double perovskite Ca2InTaO6 was studied in hybrid DFT (HSE06), where its calculated minimum direct band gap equals 5.90 eV, its calculated Eg (with SOC) equals 5.64 eV, its calculated density equals 6.28 g/cm³ and its energy above the convex hull of competing phases equals -8 meV per atom.
KYGeO4 (space group Pnma) was studied in hybrid DFT (HSE06), where its calculated minimum direct band gap equals 5.72 eV.
Within hybrid DFT (HSE06), SrCaI4 (space group P212121) is found to have a calculated minimum direct band gap of 4.80 eV and a calculated Eg (with SOC) of 4.49 eV.
CaP2O6 (calcium metaphosphate) (space group C2/c) was studied in hybrid DFT (HSE06), where its calculated minimum direct band gap equals 7.76 eV.
Within hybrid DFT (HSE06), Rb2LiCuSeS (space group Pmm2) is found to have a calculated minimum direct band gap of 2.22 eV and a calculated Eg (with SOC) of 2.14 eV.
Within hybrid DFT (HSE06), Sr3SiO5 (tristrontium silicate) (space group P4/ncc) is found to have a calculated minimum direct band gap of 5.68 eV and a calculated Eg (with SOC) of 5.65 eV.
Within DFT (r2SCAN), InTe (indium monotelluride) (space group P-62c) is found to have a calculated minimum direct band gap of 1.10 eV and a calculated Eg (with SOC) of 0.99 eV. Experimentally, InTe (I4/mcm) has a band gap of 0.22 eV (polycrystal, optical absorption).
Sn3Ge19Si4 (space group R3) was studied in hybrid DFT (HSE06), where its calculated minimum direct band gap equals 1.07 eV and its calculated Eg (with SOC) equals 0.76 eV.
K16Cd8OTe15 (space group P-1) was studied in r2SCAN+rVV10, where its calculated minimum direct band gap equals 2.22 eV.
SrB2O4 (strontium metaborate) (space group Pbcn) was studied in hybrid DFT (HSE06), where its calculated minimum direct band gap equals 6.84 eV, its calculated Eg (with SOC) equals 6.73 eV, its calculated density equals 3.30 g/cm³ and its energy above the convex hull of competing phases equals 7 meV per atom.
CdIn3GeN5 (space group P21) was studied in hybrid DFT (HSE06), where its calculated minimum direct band gap equals 1.19 eV and its calculated Eg (with SOC) equals 1.19 eV.
SiC (silicon carbide) (space group Aem2) was studied in hybrid DFT (HSE06), where its calculated minimum direct band gap equals 3.78 eV. Experimentally, SiC (cubic, F-43m) has a smallest direct gap of 6.0 eV (300 K).
LiBaYS3 (space group Cmcm) was studied in hybrid DFT (HSE06), where its calculated minimum direct band gap equals 2.94 eV and its calculated Eg (with SOC) equals 2.74 eV.
Within DFT (r2SCAN), WSb2O6 (space group P21/c) is found to have a calculated minimum direct band gap of 0.78 eV. In experiments on WSb2O6 (P-1), the band gap is 2.42 eV (nanostructure, UV-vis absorption edge of a suspension).
PrSm2TaO7 (space group Cmcm) was studied in PBE0 (remark: 4f levels left out), where its calculated minimum direct band gap equals 5.92 eV.
KCr3Ir2S8 (space group C2/m) was studied in hybrid DFT (HSE06), where its calculated minimum direct band gap equals 1.43 eV.
Hg3(BF4)AsTe (space group P3m1) was studied in r2SCAN+rVV10, where its calculated minimum direct band gap equals 2.99 eV.
BiScO3 (space group R3c) was studied in hybrid DFT (HSE06), where its calculated minimum direct band gap equals 4.36 eV.
Within DFT (r2SCAN), Ag2GaBO4 (space group I-4) is found to have a calculated minimum direct band gap of 1.25 eV.
Within hybrid DFT (HSE06), Ag2HgSnTe2Se2 (space group C2) is found to have a calculated minimum direct band gap of 0.45 eV.
TiSn3O8 (space group Cmmm) was studied in hybrid DFT (HSE06), where its calculated minimum direct band gap equals 3.91 eV and its calculated Eg (with SOC) equals 3.71 eV.
BeGa2O4 (space group Pnma) was studied in hybrid DFT (HSE06), where its calculated minimum direct band gap equals 5.40 eV, its calculated density equals 5.60 g/cm³ and its energy above the convex hull of competing phases equals 11 meV per atom.
Cs2SiTe3 (space group C2/m) was studied in hybrid DFT (HSE06), where its calculated minimum direct band gap equals 1.95 eV and its calculated Eg (with SOC) equals 1.82 eV.
Mg2CdTeSe2 (space group Cmc21) was studied in r2SCAN+rVV10, where its calculated minimum direct band gap equals 2.43 eV.